Calculated properties

crystal  symmetry  method  volume per atom [A^3/atom]  expt.
rocksalt silver(I) iodide  -  PET-MAD-S 1.6 (machine-learned potential)  29  AgI (P6mm): volume = 34.45 Å³/atom (diffraction)
ThGeO4  I41/amd  MACE-MPA-0 (machine-learned potential)  15  volume = 14.24 Å³/atom (diffraction)
SnPbSi4Ge6  Cm  DFT (PBE)  25  -
AlInSc₂YN₅  Imm2  DFT (PBEsol)  12  -
ordered AlP₀.₈₇₅Sb₀.₁₂₅  Cm  GFN1-xTB (tight binding)  22  -
GaAl₂B₃N₆  Cm  DFT (PBEsol)  8  -
GeSi₂N₄  I4̄2d  DFT (PBEsol)  10  -
Ga₃InAs₂Sb₂  P3m1  PET-MAD-S 1.6 (machine-learned potential)  27  -
tetragonal rutile stannic oxide  -  MACE-MPA-0 (machine-learned potential)  13  volume = 11.91 Å³/atom (diffraction)
ZrBa₂Si₂O₈  P4bm  SevenNet-0 (machine-learned potential)  16  -
SnBaS₂  P2₁/c  DFT (r2SCAN)  30  volume = 28.57 Å³/atom (diffraction)
Ga₈PN₇  Fm3̄m  DFT (PBE)  11  -
AlBN₂  P4̄m2  DFT (PBE)  8  -
B2NP  R3m  PET-OMAD-S (machine-learned potential)  9  -
CuTiGe  Cmcm  PET-MAD-S 1.6 (machine-learned potential)  15  -
Al₅GaAs₂P₄  Cm  DFT (PBE)  17  -
GaSbTe3  R3m  DFT (LDA)  28  -
ordered PbSe₀.₅Te₀.₅  R3̄m  DFT (PBE)  33  -
W2S3Te  Pmc21  PBE+D3(BJ)  19  -
NbTaAl₂O₈  Cmmm  DFT (r2SCAN)  10  -
D019 GaFe₃  P6₃/mmc  SevenNet-l3i5 (machine-learned potential)  12  GaFe3 (Pm-3m): volume = 12.67 Å³/atom (diffraction)
Ti₂ZrHfO₈  Pm  DFT (PBE)  12  -
Zn₉Sn₂MgO₁₂  P31m  DFT (PBEsol)  13  -
ordered In₀.₅Al₀.₅N  Pmn2₁  PBEsol+D3  13  -